Simulation summary

* NbRbO<sub>3</sub> (P4mm, tetragonal): r²SCAN volume 16.2 Å³/atom; vs experimental value: NbRbO3 (P-1): volume 17.27 Å³/atom (diffraction)